DFT results

Compound; Space group; Case; Method; Remark; Result; observed
NaLi4NBr2; R-3m; -; PBEsol; -; CBM effective mass 0.31 m₀; -
VAu4; C2/m; -; PBEsol+SOC; -; "density of states within about 0.4 eV of the Fermi energy 0.764 states/eV per atom; largest atomic spin magnetic moment 1.916 Bohr magnetons; maximum on-site orbital magnetic moment (absolute value) 0.086 Bohr magnetons"; VAu4 (I4/m): ordered moment = 1 μB (for V, pulsed-field magnetization)
ordered ZnS0.8Te0.2; I-4; -; PET-OMat-S+D3(BJ) (machine-learned potential); -; "lowest zone-center optical phonon frequency (negative if imaginary) 77.22 1/cm; lattice thermal conductivity (κxx + κyy + κzz)/3 at 300 K 15.27 W/(m·K); phonon thermal conductivity perpendicular to the c-axis at 300 K 15.94 W/(m·K); c-axis κ_lat at 300 K 13.93 W/(m·K); orientation-averaged phonon thermal conductivity at 300 K for isotopically pure material 16.59 W/(m·K)"; -
BaZnGa2Ge; I-4m2; -; LDA; -; formation energy from the elements -0.40 eV atom⁻¹; -
CaRuCdH6; Cm; -; PET-OMAD-S+D3(BJ) (machine-learned potential); -; formation energy from the elements -0.39 eV atom⁻¹; -
SrTiNb2O8; C2/m; -; SevenNet-0 (machine-learned potential); -; formation energy from the elements -2.80 eV atom⁻¹; -
CdZn4S2Te3; R3m; -; Stillinger-Weber (force field); without LO-TO splitting; highest optical phonon frequency at Γ 417 1/cm; -
Sr2Pd3In; R-3m; -; HSE06; -; V/N 22.2 A^3/atom; -
SrAl2C2; P-3m1; -; LAK; -; CBM effective mass 0.38 m₀; -
CsRb2I3; P-3m1; -; N12; -; θD from elastic constants 100.1 K; -
PtPb2; Fm-3m; -; PBEsol; -; "density of states within about 0.2 eV of the Fermi energy 0.493 states/eV per atom; average vF 8.746 10⁵ m/s; GH 15.96 GPa; Hill-averaged Young's modulus 45.00 GPa; C11 122.3 GPa; C12 63.99 GPa"; -
Si3C; Imm2; -1.5% biaxial strain parallel to (001); vdW-DF3-opt2; -; "density of states within about 0.2 eV of the Fermi energy 0.179 states/eV per atom; elastic strain energy 4.846 meV atom⁻¹; average in-plane stress (tensile positive) -3.182 GPa"; -
Li3Ta2NbO9; Cmmm; -; r2SCANh; -; computed Eg 3.34 eV; -
Ba2SCl2; P-3m1; -; PET-OMat-S+D3(BJ) (machine-learned potential); -; K0 34 GPa; -
ruthenium tetraoxide (RuO4); I-42m; 3 GPa; LDA; -; lowest zone-center optical phonon frequency (negative if imaginary) 141.4 1/cm; -
Ga3B4P7; I-4m2; -; r2SCAN; -; V/N 15.0 A^3/atom; -
Y2SiGe3; C2221; -; r2SCAN; -; "volumetric mass density 5.558 g cm⁻³; average nearest-neighbor distance 2.640 Å; cell parameter a 5.595 Å; b-axis lattice constant 16.16 Å; lattice parameter c 5.599 Å; average distance from Si to its 3 nearest neighbors 2.439 Å"; -
Al3N2P; P31m; -; r2SCAN; -; mh* (harmonic average over directions) 0.615 m₀; -
AlB3As4; R3m; 10 GPa; PBEsol; -; density of states within about 0.2 eV of the Fermi energy 0.132 states/eV per atom; -
Cd2Hg2ZnSe5; R3m; -; r2SCAN0; -; computed Eg (direct) 1.453 eV; -
bismuth oxysulphide (Bi2O2S); C2/c; -; r2SCAN; -; "lowest zone-center optical phonon frequency (negative if imaginary) 44.80 1/cm; average ε∞ 8.318; direction-averaged n(0) 2.884"; -
BeMg3TeS3; R3m; -; HSE06; -; "volumetric mass density 2.802 g cm⁻³; average nearest-neighbor distance 2.316 Å; cell parameter a 7.941 Å; lattice parameter c 9.950 Å; average distance from the Mg site to its 4 nearest neighbors 2.532 Å"; -
Ta4NiCo; I422; uniaxially strained by +0.5% along [001]; SevenNet-l3i5 (machine-learned potential); without LO-TO splitting; highest optical phonon frequency at Γ 271 1/cm; -
WNbGeSi3; Cm; -; PBEsol; -; "density of states within about 0.2 eV of the Fermi energy 0.258 states/eV per atom; GH 158.4 GPa; Hill-averaged Young's modulus 374.9 GPa; orientationally averaged unscreened plasma frequency 4.095 eV; (ρλ)_avg over directions 18.26 10⁻¹⁶ Ω m²; Poisson's ratio (Hill) 0.183"; -